When a sodium-on-zirconium substitution (Na_Zr) (14-fold site) in Zr6RuBi2 [P31m] (1 out of 18) is calculated with DFT-PBEsol, the substitutional energy is 1.80 eV.
When TiTa2Ru5Al2 [P4/mmm] is calculated with DFT-PBEsol, the electronic DOS in a window of about ±0.2 eV centered on the Fermi energy is 0.359 states/eV per atom.
When a ruthenium-on-tungsten substitution (Ru_W) in 2H-tungsten ditelluride (12.5% Ru substitution) is calculated with LC-ωPBE, the computed widest band gap in the vicinity of the Fermi level is 4.316 eV and the computed occupied-unoccupied gap is 4.316 eV. Experiment gives WTe2 (Pmn21) a band gap of 0.07 eV (nanostructure, 1 layer, micro-focus laser ARPES at 30-40 K).
We ran rMS-RPBEl on Sr2Ir2Si5Ge [Amm2] and found that its electronic DOS in a window of about ±0.4 eV centered on the Fermi energy is 0.360 states/eV per atom.